Calculated properties

formula	space group	system	method	remark	average volume per atom [Å3/atom]	expt.
InGaPAs	R3m, #160	-1.5% biaxial strain in the (0001) plane	PET-MAD-S 1.6 (machine-learned potential)	-	23.7	-
wurtzite InN	P63mc	-	GFN1-xTB (tight binding)	-	17.4	volume 15.39 Å³/atom (diffraction)
monoclinic LiYO2	-	-3.6% uniaxial strain along [010]	DFT (PBEsol)	-	12.6	unstrained LiYO2 (P21/c): volume 12.87 Å³/atom (diffraction)
Ho3V4RhB2	P4/mbm, #127	-	DFT (PBE)	-	17.0	-
berthierite (FeSb2S4)	-	-0.8% uniaxial strain along [100]	DFT (r2SCAN)	doubtful	20.3	unstrained FeSb2S4 (Pnma): volume 21.77 Å³/atom (diffraction)
IrPt2NiSi4	Pm, #6	at 16 GPa	DFT (PBE)	-	13.4	-
Mo3Si5C8	P3m1, #156	-	DFT (r2SCAN)	-	11.3	-
Fe3Al	Fm-3m, #225	at 10 GPa	MEAM (force field)	-	11.3	-
wurtzite GaBi	P63mc	-	revPBE	-	35.1	-
Ba2Ni2VF12	P-1, #2	-	PBE+U	-	14.0	-
CuCrVO4	Imma, #74	-	PBE+U	-	12.4	-
antiferrodistortive EuTiO3	-	+1.2% biaxial strain in the (001) plane	DFT (LDA)	-	11.4	unstrained EuTiO3 (Pm-3m): volume 11.91 Å³/atom (diffraction)
Rb4PtPdF12	R-3m, #166	-0.8% biaxial strain in the (0001) plane	PET-OMat-S (machine-learned potential)	-	18.7	-
W10GeSi5	Fmm2, #42	+1.2% uniaxial strain along [010]	PET-MAD-S 1.6 (machine-learned potential)	-	14.4	-
W2ReO9	P-3m1	+1.6% biaxial strain in the (0001) plane	PET-MAD-S 1.6 (machine-learned potential)	-	13.7	-
delafossite YCuO2	R-3m, #166	-	DFT (PBEsol)	-	15.1	-